Simulation summary

PBEsol predicts that HfW (P4/nmm, #129) (remark: without LO-TO splitting) has a top optical phonon of 185 cm-1.

PBEsol predicts that Gd2MnNi2 (Immm) (remark: without LO-TO splitting) has a top optical phonon of 240 cm-1.

Experimentally, unstrained MgO (rocksalt, Fm-3m) has a highest zone-centre phonon of 396 cm⁻¹ (single crystal, 300 K, infrared spectroscopic ellipsometry). PBEsol predicts that MgO (P42/mnm, #136) (-0.5% uniaxial strain along [110]) (remark: without LO-TO splitting) has a top optical phonon of 608 cm-1.

PET-OMat-S (machine-learned potential) gives Mn3Rh (Pm-3m, #221) (remark: without LO-TO splitting) a top optical phonon of 252 cm-1.

PBEsol gives MgAl2Se4 (I-42m, #121) (+1.5% biaxial strain in the (001) plane) (remark: without LO-TO splitting) a top optical phonon of 401 cm-1.

Measurements on unstrained PbO2 (P42/mnm) find a highest zone-centre phonon of 653 cm⁻¹ (Raman). PBEsol predicts that plattnerite (PbO2) (+1.5% biaxial strain in the (110) plane) (remark: without LO-TO splitting) has a top optical phonon of 592 cm-1.

PET-MAD-S 1.6 (machine-learned potential) predicts that Sn8S3Se4Te (R3m) (remark: without LO-TO splitting) has a top optical phonon of 223 cm-1.

As measured, CdTe (F-43m) has a highest zone-centre phonon of 141 cm⁻¹ (Raman scattering). CHGNet 0.3.0 (machine-learned potential) gives wurtzite CdTe (remark: without LO-TO splitting) a top optical phonon of 105 cm-1.